r2SCAN+U run on CoMn2V3P6O24 (P1, triclinic) finished: mean Bader basin volume (Co) = 8.7 Å³, mean Bader basin volume (Mn) = 11.4 Å³, mean Bader basin volume (V) = 6.9 Å³, mean Bader basin volume (P) = 2.8 Å³, mean Bader basin volume (O) = 15.1 Å³
DFT-r2SCAN run on InPd3Zr8 (P4/mmm, tetragonal) finished: shear modulus = 42.9 GPa, Young's modulus = 115 GPa, Poisson ratio = 0.34, density = 7.77 g/cm³, hydrostatic bulk modulus = 119 GPa, universal anisotropy index = 1.6
DFT-r2SCAN run on BiAg4Sb (F-43m, cubic) finished: wavelength (dip in reflectance) = 450 nm, reflectance (dip in reflectance) = 57 %
r2SCAN+rVV10 run on C8H14AgNO5S (P-1) finished: theoretical least direct gap = 3.42 eV
DFT-r2SCAN run on Ta2InS6 (P-3m1, trigonal) finished: plasma frequency = 1.43 eV, rms Fermi velocity = 2.52 ×10⁵ m/s, resistivity times mean free path = 68.5 ×10⁻¹⁶ Ω m², lowest plasma frequency = 1.21 eV, highest plasma frequency = 1.53 eV, resistivity times mean free path along best axis = 60.1 ×10⁻¹⁶ Ω m²
DFT-HSE06 run on InS (Immm, orthorhombic) finished: theoretical least direct gap = 2.34 eV, theoretical band gap with spin-orbit coupling = 2.23 eV [expt.: InS (Pnnm): band gap 1.9 eV (single crystal, 300 K, optical measurements); InS (β, orthorhombic): smallest direct gap 2.58 eV]
DFT-r2SCAN run on NaCs2C6N9 (P63/m, hexagonal) finished: electrons per atom (filled shells, Cs 5p) = 6.0, band centre from the valence band top (filled shells, Cs 5p) = -6.64 eV, electrons per atom (filled shells, C 2p) = 2.2, band centre from the valence band top (filled shells, C 2p) = -4.44 eV, electrons per atom (filled shells, N 2p) = 3.8, band centre from the valence band top (filled shells, N 2p) = -3.03 eV
r2SCAN+rVV10 run on C6H14Cl2MnN2O4 (P21, monoclinic) finished: mean Bader basin volume (N) = 17.3 Å³, mean Bader basin volume (H) = 4.7 Å³, mean Bader basin volume (Mn) = 10.6 Å³, mean Bader basin volume (C) = 7.2 Å³, mean Bader basin volume (O) = 15.9 Å³, mean Bader basin volume (Cl) = 32.7 Å³